r²SCAN+rVV10 predicts that NiNb2Se2S4 (C2/m, No. 12) has a Ni 3d orbital occupancy per atom of 8.7, a band center ε_3d − EF of occupied Ni states of -2.16 eV, a Nb 4d orbital occupancy per atom of 4.0, a Se 4p orbital occupancy per atom of 4.3, a band center ε_4p − EF of occupied Se states of -2.86 eV and a S 3p orbital occupancy per atom of 4.4.
r2SCAN gives Bi2CaO5 (Pbca, No. 61) a single-crystal elastic constant C11 of 162 GPa, a single-crystal elastic constant C12 of 54.9 GPa, a single-crystal elastic constant C13 of 55.0 GPa, a single-crystal elastic constant C22 of 130 GPa, a single-crystal elastic constant C23 of 60.2 GPa and a single-crystal elastic constant C33 of 108 GPa.
r2SCAN predicts that Zn4Sr3Si4 (Immm, No. 71) has a ΔHf of -0.44 eV per atom.
r²SCAN shifted to the HSE06 gap predicts that PdTl3Na3O8 (R-3m, No. 166) has a n(E ⊥ c) at 589 nm of 2.45 and a refractive index n in the crystallographic c direction at λ = 589 nm of 2.16.
r2SCAN gives Ga3Zn8Y3 (Immm, No. 71) a ΔHf of -0.44 eV per atom.
r2SCAN predicts that In3Cu2Ca (Cmcm, No. 63) has a worst-axis resistivity scaling figure of merit ρ0 × λ of 44.4 ×10⁻¹⁶ Ω m².
r2SCAN gives Au2Hf4CN (P-3m1, No. 164) a density of states at the Fermi energy of 0.57 per eV per atom.
r2SCAN gives Ag2Zn3Ga8 (Cmmm) a ħω_p (intraband, unscreened) of 6.86 eV, a minimum unscreened plasma energy over polarizations of 6.26 eV, an energy of the lowest plasmon mode of 12.70 eV, a −ε1/ε2 at 633 nm of 1.3, a fraction of incident sunlight absorbed by an opaque specimen of 18 % and a visible light transmission (VLT) through a 10 nm film of 14 %.
r²SCAN+rVV10 shifted to the HSE06 gap predicts that In2S5 (C2/c, No. 15) has a long-wavelength limit of the optical refractive index n∞ of 2.57, an ε_inf of 6.59, a 589 nm refractive index of 2.84, a birefringence Δn at long wavelengths of 0.208, a double refraction for 589 nm light of 0.352 and a direct absorption onset at α = 1 μm⁻¹ of 2.00 eV.
r²SCAN+rVV10 shifted to the HSE06 gap gives C32H26Mn2N4O10 (P-1) a calculated absorption onset relative to the band gap of 0.37 eV, a direct absorption onset at α = 10 μm⁻¹ of 4.72 eV, a 589 nm absorption coefficient due to k-conserving transitions of 0.00 per μm and an ideal solar cell efficiency for a 0.5 μm thick absorber with direct absorption only of 3.1 %.
r²SCAN shifted to the HSE06 gap predicts that PbCd6O8 (Fm-3m) has a long-wavelength limit of the optical refractive index n∞ of 2.19, an ε_inf of 4.79, a 589 nm refractive index of 2.33, a direct absorption onset at α = 1 μm⁻¹ of 2.62 eV, a calculated absorption onset relative to the band gap of 1.35 eV and a direct absorption onset at α = 10 μm⁻¹ of 3.09 eV.
r²SCAN+rVV10 gives CrSc2Cs3Te6 (C2/m, No. 12) an on-site magnetic moment m_Cr of 3.23 μ_B.
r²SCAN+rVV10 predicts that BaCu (P63/mmc) has a Vzz(Ba) of -2.85 ×10²¹ V/m², an asymmetry parameter of the electric field gradient at Ba of 0.00, an absolute value of eQV_zz/h at the barium nucleus of 16.3 MHz and a highest-frequency Ba NQR line of 8.14 MHz.
r2SCAN gives InAgPdNi (F-43m, No. 216) a calculated VBM–CBM gap of 0.00 eV.
r2SCAN gives In2Ba3O5Se (P4/mmm, No. 123) a modulus of rigidity of 38.0 GPa, a Young's modulus (Y) of 98.5 GPa, a negative ratio of transverse to axial strain of 0.30, a crystal density of 6.37 g/cm3, a bulk modulus (K) of 75.7 GPa and a universal anisotropy factor AU of 0.67.
r2SCAN predicts that PbTlCd2Eu4 (P4/mmm, No. 123) has a Pb 6p partial density of states at the Fermi level per eV per Pb atom of 0.34.
r²SCAN+rVV10 gives ScYCsI6 (C2, No. 5) a largest spin magnetic moment in an atom-centered sphere of 0.53 μ_B.
r²SCAN+SOC predicts that KCs2F3 (Immm, No. 71) has a spin splitting ΔEVB of 0.00 meV, an α (VB spin splitting) of 0.00 eV Å, a spin-splitting energy ΔE (CB) of 0.00 meV and a coefficient α of the linear-in-k spin splitting in the conduction band of 0.00 eV Å.
HSE06 gives Hf3ZnN2 (P6_3/mmc, No. 194) a calculated VBM–CBM gap of 0.00 eV.
r2SCAN gives GaCuPd4P (P4/mmm, No. 123) a density of states at the Fermi energy of 0.35 per eV per atom.
r²SCAN+U predicts that MnSbO4 (Pbcn, No. 60) has a Mn–O nearest-neighbor distance of 1.91 Å and a Sb–O nearest-neighbor distance of 1.96 Å.
r²SCAN+U+rVV10 predicts that C2H7Cl2MnNO2 (C2/c, No. 15) has an average manganese spin moment with its induced spin polarisation included of 5 μ_B.
r²SCAN+U gives Fe3(HPO4)4·4H2O (P2_1/c, No. 14) a mean atomic volume of 9.4 Å3/atom. Measurements on it find a volume of 9.61 Å³/atom (diffraction).
HSE06 predicts that ZrAg3RbS4 (P-43m, No. 215) has a calculated direct band gap of 3.13 eV and a calculated Eg (with SOC) of 2.33 eV.